First-principles data

* FeNbS4 (space group P-6m2, No. 187), spins ferromagnetic: LDA (VWN) density of states within about 0.2 eV of the Fermi level 0.696 states/eV per atom, spin polarisation near the Fermi level -13.03 %, largest spin moment on one atom 1.355 μB
* Sr2VPtO6 (space group P4/mmm, No. 123): DFT-PBE calculated band gap 0.00 eV
* SnSi3 (space group P-4m2), +2% biaxial strain in the (110) plane, other dimensions held: GFN1-xTB (tight binding) (remark: without LO-TO splitting) top optical phonon 418 cm-1
* PtNi3Al4 (space group P4/mmm, No. 123), -4.5% uniaxial strain along [110]: DFT-PBEsol volume 12.2 Å³/atom
* ordered Hf0.25Ti0.75O2 (space group Cm, No. 8): GFN1-xTB (tight binding) volume 11.2 Å³/atom
* AlAs, -1% biaxial strain in the (111) plane: DFT-PBEsol energy relative to the unstrained cell 2.317 meV/atom, mean in-plane stress, positive in tension -1.624 GPa
* ordered ZrTa0.5Nb0.5N2 (space group Pmm2, No. 25), +1% biaxial strain in the (001) plane: DFT-PBEsol volume 11.2 Å³/atom
* orthorhombic FeB4, -2.4% biaxial strain in the (100) plane: PET-MAD-S 1.6 (machine-learned potential) volume 6.8 Å³/atom; vs lab value: unstrained FeB4 (Pnnm): volume 7.28 Å³/atom (diffraction)
* ZrTiSiGe (space group Pmmm): PW91 calculated band gap 0.00 eV
* Y4As2S3 (space group P-6m2): DFT-r2SCAN elastic constant C44 27.34 GPa, Poisson's ratio (Hill average) 0.295, longitudinal speed of sound in a polycrystal 5.107 km/s, transverse speed of sound in a polycrystal 2.754 km/s, elastic Debye temperature 310.9 K
* ZrSnO4 (space group Cmmm, No. 65): DFT-PBE hole mass (harmonic mean over directions) 1.865 m_e
* SiGe2C (space group P-4m2): GFN1-xTB (tight binding) volume 18.0 Å³/atom
* KAu5 (space group P6/mmm): DFT (LDA) density 14.10 g/cm³, mean distance to the nearest neighbour 2.828 Å, lattice constant a 5.599 Å, lattice constant c 4.442 Å, mean distance from the K site to its 18 nearest neighbours 3.460 Å; vs lab value: a = 5.663, c = 4.483 Å (diffraction)
* VHfSSe3 (space group P3m1), -2% uniaxial strain along [11-20]: PBE+D3(BJ) lattice constant a 3.515 Å, lattice constant c 11.77 Å, density 6.648 g/cm³, mean distance to the nearest neighbour 2.525 Å, shortest distance from Hf to its first shell of neighbours 2.501 Å, longest distance from Hf to its first shell of neighbours 2.648 Å
* ordered Ga0.5Al0.5P (space group P2/m, No. 10): SCAN volume 20.8 Å³/atom
* Ba3LaBi2 (space group Immm, No. 71): DFT-PBE density of states within about 0.2 eV of the Fermi level 0.959 states/eV per atom
* Mg2H2SiO5 (space group Imm2, No. 44): DFT-PBEsol lattice constant a 8.502 Å, lattice constant b 10.79 Å, lattice constant c 5.043 Å, density 2.278 g/cm³, mean distance to the nearest neighbour 1.470 Å
* In2Cd (space group I4/mmm, No. 139), on the lattice of Hg2Cd: SCAN (remark: doubtful) mean Fermi velocity 12.99 10⁵ m/s
* ordered PbHf0.5Zr0.5O3 (space group P4mm, No. 99): LAK hole mass (harmonic mean over directions) 0.626 m_e
* Ga2Al2SiO8 (space group Cm), -0.75% biaxial strain in the (001) plane: MACE-MPA-0+D3(BJ) (machine-learned potential) energy relative to the unstrained cell 1.234 meV/atom, mean in-plane stress, positive in tension -2.598 GPa
* AlB2-type BaGa2 (space group P6/mmm): DFT-PBE calculated band gap 0.00 eV
* zinc-blende ZnS (space group F-43m), -1.6% uniaxial strain along [110]: SevenNet-l3i5 (machine-learned potential) volume 20.1 Å³/atom; vs lab value: unstrained ZnS (F-43m): volume 19.84 Å³/atom (diffraction)
* CaF2-type NiSi2: DFT-PBE lowest optical phonon at the zone centre (negative if imaginary) 296.4 cm⁻¹
* TaReSe3Te (space group P3m1, No. 156): SCAN density of states within about 0.2 eV of the Fermi level 0.777 states/eV per atom, largest spin moment on one atom 0.000 μB